Al₂Ru₅Ta₂Ti (P4/mmm) by DFT (PBEsol) => volume 14.4 Å³/atom
MoWSSe₃ (P3m1) by HSE06+D3(BJ) => calculated minimum direct energy gap 1.526 eV
GaRu₂W (P4/mmm) by hybrid DFT (HSE06) => Debye temperature Θ_D from the average sound velocity 414.5 K
Rh₄ZrMg₂Ge (P4/mmm) by DFT (LDA) => volume 14.5 Å³/atom
Sn₂ZrC₃ (Imm2) by DFT (PBEsol) => lowest zone-center optical phonon frequency (negative if imaginary) 117.0 1/cm
AlB₃P₃As (Pm) by r2SCAN+rVV10 => calculated bandgap 0.49 eV
Mg₄PbS₃Se₂ (C2/m) by hybrid DFT (HSE06) => calculated bandgap 2.56 eV
YH₂S₂Cl (P2₁/m) by hybrid DFT (HSE06) => calculated bandgap 3.39 eV
trimagnesium dinitride (R3̄c) by DFT (PBEsol) => formation energy from the elements -0.77 eV/atom [lab value: Mg3N2 (cubic, Ia-3): formation enthalpy = -461 kJ/mol]
Ga2Se2Te (I41md), -1% uniaxial strain along [001] by DFT (PBEsol) (remark: without LO-TO splitting) => top zone-centre optical mode 283 1/cm
AgTlTe (Cmcm) by DFT (r2SCAN) => volume 28.8 Å³/atom [lab value: AgTlTe (Pnma): volume = 27.63 Å³/atom (diffraction)]
Al₂CuIr (Cmme) by DFT (r2SCAN) => length of lattice vector a 5.072 Å, unit-cell edge length b 8.055 Å, c-axis lattice parameter 5.203 Å, density ρ 9.677 g/cm^3, avg. NN distance r_NN 2.543 Å, mean Cu–neighbor distance (12 nearest neighbors) 2.672 Å [lab value: a = 5.065 Å (X-ray powder diffraction, on the paper's own axes)]